Simulation summary

ordered ZnS0.25Se0.5Te0.25 in P3m1, No. 156 | PBE0 | calculated smallest direct gap 2.039 eV
tin monocarbide (SnC) in R3m, No. 160 | PBEsol | calculated smallest direct gap 0.826 eV
CdZnSn2O6 in R3 | PBE | calculated smallest direct gap 1.267 eV
zircon-type hafnium orthosilicate | r2SCAN+rVV10 | calculated smallest direct gap 6.427 eV
Ge3Si13 in Cm, -1% uniaxial strain along [100] | PBE0@PBE | calculated smallest direct gap 1.791 eV
Cs6 Se6 Sn1 Zn1 in Cm, No. 8 | PBE | calculated smallest direct gap 1.560 eV
In4TeSeS2 in P3m1 | LDA (remark: doubtful: the gap is so narrow that the bands may be crossed or inverted) | calculated smallest direct gap 0.051 eV
GaAlO3 in R3c, +1.6% biaxial strain in the (0001) plane, other dimensions held | HSE06@PBE | calculated smallest direct gap 4.985 eV; vs experiment: GaAlO3 (alloy, R-3c): band gap = 6.45 eV (film, XPS energy-loss onset)
Ge1 O8 Si2 Zr1 in C2, No. 5, -4.5% biaxial strain in the (100) plane | HSE06@PBE | calculated smallest direct gap 6.344 eV
RbBr in Pm-3m, +2% biaxial strain in the (001) plane | HSE06@PBE | calculated smallest direct gap 5.558 eV; vs experiment: unstrained RbBr (Fm-3m): band gap = 7.5 eV (at an uncertain temperature)
beryllium difluoride (BeF2) in Fm-3m, No. 225 | GW (G0W0 from PBE) | calculated smallest direct gap 10.60 eV
ilmenite magnesium metastannate, -0.5% biaxial strain in the (0001) plane | PBEsol | calculated smallest direct gap 2.972 eV
ordered MoSe1.5Te0.5 in P3m1, No. 156, -0.5% uniaxial strain along [11-20] | GW (G0W0 from LDA) (remark: doubtful) | calculated smallest direct gap 1.278 eV; vs experiment: MoSe1.5Te0.5 (alloy, P63/mmc): optical gap = 1.42 eV (1 layer, photoluminescence peak)
ordered Sn0.5Ge0.5O2 in Cmmm, No. 65, +4.5% uniaxial strain along [100], other dimensions held | HSE06@PBE | calculated smallest direct gap 2.184 eV
cubic barium titanium oxide, +1.6% biaxial strain in the (001) plane | GW (G0W0 from PBE) | calculated smallest direct gap 3.066 eV; vs experiment: unstrained BaTiO3 (Pm-3m): band gap = 3.41 eV (thermal gap from high-temperature equilibrium conductivity (above 600 C), conductivity minimum vs PO2)
KAlMo2O8 in P-3m1, at 4.5 GPa | HSE06@PBE | calculated smallest direct gap 5.747 eV
ordered MoSe1.75S0.25, sheet, +2% biaxial strain in its plane | HSE06@PBE | calculated smallest direct gap 1.849 eV
ordered Al0.5Ga0.5N in P3m1, No. 156 | HSE06@PBE | calculated smallest direct gap 3.884 eV
Ba1 O6 Pb1 Sn2 in Imm2, No. 44 | WC | calculated smallest direct gap 1.718 eV
Ge1 Mg1 O5 Ti1 in Amm2, No. 38, +4.5% biaxial strain in the (100) plane, other dimensions held | PBEsol | calculated smallest direct gap 2.374 eV
zinc-blende Si0.5Ge0.5 in F-43m, No. 216, +3.6% biaxial strain in the (110) plane, other dimensions held | PBEsol | calculated smallest direct gap 0.683 eV
Al1 Ga2 N3 in P3m1, No. 156 | HSE06@PBE | calculated smallest direct gap 3.523 eV; vs experiment: Al1 Ga2 N3 (alloy, P63mc): band gap = 4.09 eV (film, photoluminescence peak)
Al2 As2 In1 Sb1 in Cm, No. 8, on the lattice of GaAl2As2Sb | HSE06@PBE | calculated smallest direct gap 1.669 eV
N8 Si3 Zr3 in Pm, No. 6, on the lattice of Ge3Si3N8 | WC | calculated smallest direct gap 1.903 eV